Compound  Symmetry  System  Theory  Remark  Result  experiment
Bi2TeO6  Aea2  -  r2SCAN  -  onset of strong absorption (10 per μm) 3.388 eV; reflectance at 589 nm 17.57 %; refractive index at 589 nm 2.444; extinction coefficient at 589 nm 0.002; refractive index at 193 nm 2.441; extinction coefficient at 193 nm 1.252  -
Ge2 N2 O1  Cmc2_1, No. 36  under uniaxial strain of -1% in the [010] direction  PBEsol  -  electron effective mass 0.32 electron masses  -
C3H12AlN  R3m, No. 160  -  r2SCAN  -  theoretical smallest direct gap 6.008 eV  -
Cu2 Ga2 O5 Se2 Sr3  I4/mmm, No. 139  +1% uniaxial deformation along [100], cell otherwise fixed  r2SCAN  -  mean distance to the nearest neighbour 2.242 Å; shortest distance from Se to its first shell of neighbours 2.494 Å; longest distance from Se to its first shell of neighbours 2.501 Å  -
cubic TiO  -  -  r2SCAN  -  formation energy -2.52 eV per atom  formation enthalpy -519.7 kJ/mol (cubic, 298 K)
As1 Cd1 O1 Y1  P4/nmm, No. 129  keeping the YZnAsO lattice  PBEsol  -  bulk modulus 116 GPa  -
Co5 Ge6 Ni1 Zr1  Cmm2, No. 35  -  r2SCAN  -  magnetic moment 0.28 μB per atom  -
Ni2 Si1  Pnma, No. 62  under uniaxial strain of +1% in the [010] direction  r2SCAN  -  density of states within about 0.4 eV of the Fermi level 0.399 states/eV per atom; energy relative to the unstrained cell 0.868 meV/atom; uniaxial stress, positive in tension 2.414 GPa  -
Cd4 Cu2 La3  C2/m, No. 12  -  vdW-DF3-opt2  -  density of states within about 0.2 eV of the Fermi level 0.799 states/eV per atom  -
Cd2Hg2ZnSe5  I-4m2  -  Stillinger-Weber (force field)  -  volume 26.8 Å³ per atom  -
Mg2ZnAl  P4mm  -  PBEsol  -  formation energy 0.01 eV per atom  -
C2H2N4O12  P2_1/c, No. 14  under biaxial strain of -2.4% in the (010) plane  r2SCAN  -  electron effective mass 7.01 electron masses  -
As2 Nb1  C2/m, No. 12  under biaxial strain of +1.2% in the (001) plane  PBE0  doubtful  theoretical band gap 0.49 eV  unstrained As2 Nb1 (C2/m): band gap 0 eV (a metal, no gap)
Co1 Pd6 Pt1 Si8  Pm, No. 6  -  PBEsol  -  density 8.181 g/cm³; mean distance to the nearest neighbour 2.391 Å; lattice constant a 5.999 Å; lattice constant b 3.431 Å; lattice constant c 11.02 Å; β of the conventional cell 90.14 °  -
C6H8B2O4  P-1, No. 2  under biaxial strain of +1.2% in the (010) plane  N12-SX  doubtful  hole mass (harmonic mean over directions) 1.633 m_e  -
Hf1 O3 Pb1  R-3, No. 148  -  GW (G0W0 from r2SCAN)  -  theoretical smallest direct gap 5.012 eV  Hf1 O3 Pb1 (perovskite, Pbam): band gap 3.4 eV (optical measurement)